Formula	Symmetry	System	measured	Method	Remark	Atomic volume [Å³ per atom]
tungsten diphosphide	C2/m	under biaxial strain of +3% in the (100) plane	unstrained WP2 (C2/m): volume = 14.60 Å³/atom (diffraction)	DFT-HSE06	-	15.1
MgScInS4	Imma	-	-	mBEEF	-	21.9
Sr3Ga3Ge2SbO14	P321	-	-	r2SCAN+D3(BJ)	-	13.4
Au	Im-3m	-	Au (Fm-3m): volume = 16.96 Å³/atom (diffraction)	DFT-PBEsol	-	17.1
HfSTe	C2/m	-	-	r2SCAN+rVV10	-	28.0
Ni8Ga	I4/mmm	-	-	DFT-HSE06	doubtful	11.3
PdIn2	I4/mcm	under biaxial strain of -0.8% in the (100) plane	-	DFT-HSE06	-	20.6
Cd3Hg2SeTe4	I-4m2	-	-	CAM-B3LYP	-	34.2
YPdGa2	R-3m	-	-	DFT-r2SCAN	-	19.3
HfNbInC	P-3m1	-	-	DFT-r2SCAN	-	16.7
Si3C	P3m1	-	-	CHGNet 0.3.0 (machine-learned potential)	-	14.1
FeCo3Pt2	P2/m	-	-	HISS	doubtful: it relaxed to a cell whose proportions differ from the given one's by over 8%	13.8
NbAu4	Fmmm	-	-	DFT-PBEsol	doubtful: it relaxed to a cell whose proportions differ from the given one's by over 8%	17.0
Fe3N2	I4/mmm	-	-	BEEF-vdW	not the ground state	9.6
cubic inverse perovskite Ba3SnN	-	-	-	LAK	-	35.4
Nb7Mo	P4/mmm	-	-	DFT-HSE06	-	17.5
In2Al3GaAs4Sb2	Cm	-	-	DFT (LDA)	-	25.9
RbGaBiH	P3m1	-	-	HISS+SOC	-	28.1
TaNb2VN4	Pmm2	-	-	DFT-PBEsol	-	10.1
SrMgO2	P4/mmm	-	-	MACE-MPA-0 (machine-learned potential)	-	14.4
ordered Ta1.5Nb0.5VC3	P3m1	-	-	DFT-PBEsol	-	10.3
Ba2FeO3	Immm	-	-	HISS	-	17.4
bismuth selenide	P-42_1c	-	Bi2Se3 (R-3m): volume = 28.38 Å³/atom (diffraction)	DFT-r2SCAN	-	33.9
Ag2In2Se3S	Pm	-	-	DFT-HSE06	-	27.8
Cs2NaTa3O9	P-3m1	-	-	r2SCAN+D3(BJ)-ATM	-	13.3
titanium	P6/mmm	-	Ti (P63/mmc): volume = 17.66 Å³/atom (diffraction)	DFT-PBEsol	-	16.5
InSn	Pm-3m	-	-	vdW-DF3-opt2	-	27.0
Ni3Sn2Pb	R32	-	-	PET-OMat-S (machine-learned potential)	-	18.0
ordered Ga0.5Al0.5As0.5Sb0.5	Pmm2	-	-	PBEsol+D3	-	25.8
ordered Zn0.25Cd0.25Hg0.5S	I-4	-	-	PET-MAD-S 1.6 (machine-learned potential)	-	24.1
Pt3Au2	P-3m1	-	-	mBEEF	-	15.5
ZnMoN2	P63/mmc	-1.5% biaxial strain in the (10-10) plane	-	DFT-r2SCAN	-	9.6